Calculated properties

At the AM05 level, Mg$_{3}$In$_{2}$O$_{6}$ [R3m] (remark: doubtful) shows a hole effective mass (harmonic mean over directions) of 2.539 m₀.

At the r²SCAN level, Cu$_{3}$AuS$_{2}$ [R32] (+1.5% uniaxial deformation along [0001]) shows an avg. transverse strain ε$_{T}$ of -0.295 %.

According to BEEF-vdW, Sc4CSeS2 [P-1] (remark: doubtful: it includes the strain energy of another functional's geometry) has an E$_{f}$ of -1.6 eV atom⁻¹.

According to HSE06, NiPtIr$_{12}$ [P-1] has a computed band-gap energy of 0.0 eV.

According to HSE06, Sc$_{4}$As$_{3}$S [Cmmm] has a DOS near E$_{F}$ (about ±0.2 eV) of 0.191 states/eV per atom.

According to rVV10, O [Cmme] has a mean atomic volume of 12 Å^3/atom.

According to r²SCAN, Pd8Sn3 [C2/m] (+3% uniaxial strain along [100]) has a mean atomic volume of 16 Å^3/atom.

According to PBEsol, SmAgO2 [R-3m] has an E$_{f}$ of -2.1 eV atom⁻¹.

At the r²SCAN level, K$_{2}$N$_{2}$Cl [C2/m] (+2.25% axial strain along [100] at fixed cross-section) shows a DOS near E$_{F}$ (about ±0.2 eV) of 0.546 states/eV per atom, an E$_{strain}$ of 1.121 meV atom⁻¹ and a uniaxial stress σ (positive in tension) of 0.828 GPa.

At the r²SCAN level, chalcopyrite CuGaTe2 [I-42d] shows a mean atomic volume of 27 Å^3/atom.

At the PBEsol level, HfTiAg [P4/nmm] shows an E$_{f}$ of 0.0 eV atom⁻¹.

According to PBEsol, Pb3ZrTi2O9 [Pm] (+2.4% uniaxial strain along [001], other dimensions held) has a computed band-gap energy of 2.2 eV.

According to PET-MAD-S 1.6 (machine-learned potential), AlInS$_{2}$ [R-3m] has an elastic stiffness coefficient c$_{44}$ of 18.19 GPa, a VRH Poisson's ratio of 0.306, an isotropic aggregate V$_{P}$ of 4.971 km s⁻¹, a transverse sound velocity v$_{t}$ of the polycrystalline aggregate of 2.627 km s⁻¹ and an elastic-constant Debye temperature T$_{D}$ of 320.8 K.

According to r²SCAN, orthorhombic perovskite CdTiO$_{3}$ [Pnma] (+1.6% uniaxial deformation along [001]) has a cell parameter a of 5.404 Å, a b lattice parameter of 7.617 Å, a unit-cell edge length c of 5.407 Å, a theoretical density of 6.215 g cm⁻³, an average nearest-neighbour interatomic distance of 2.032 Å and a minimum first-shell distance around Ti of 1.970 Å. Experimentally, CdTiO3 (Pnma) has a = 5.422, b = 7.62, c = 5.307 Å (295 K, neutron powder diffraction, on the paper's own axes). Experimentally, unstrained CdTiO3 (orthorhombic, Pnma) has a density of 6.5 g/cm³ (298 K).

According to SCAN, CdMnS$_{2}$ [Cm] (ε$_{biax}$ = +1% in the (100) plane, all other strains zero) has an electron effective mass of 0.25 m₀.

According to r²SCAN, Hg2CdSn2S5 [R3m] (on the lattice of Pb2CdSn2S5) has an average nearest-neighbour interatomic distance of 2.667 Å and an average distance from the Hg site to its 6 nearest neighbors of 2.905 Å.